| Crystal | Space group | Theory | Volume [Å³ per atom] | expt. |
|---|---|---|---|---|
| Ga4GeSb2Te | #121 | r²SCAN+rVV10 | 27.3 | - |
| SrCaMgSi2O7 | #4 | r2SCAN | 13.3 | - |
| Sr2Sn3O8 | P63mc | r2SCAN | 15.5 | - |
| palmierite-type Ba3Nb2O8 | #166 | r²SCAN+rVV10 | 17.1 | volume = 17.29 Å³/atom (diffraction) |
| fluorite-type RaF2 | - | r2SCAN | 21.8 | volume = 21.52 Å³/atom (diffraction) |
| MgAl2O4 spinel | Fd-3m | r²SCAN+rVV10 | 9.4 | volume = 9.42 Å³/atom (diffraction) |
| MgSnO3 | #221 | r2SCAN | 12.6 | - |
| Mg3VO4 | P2/c | r²SCAN+U | 9.5 | - |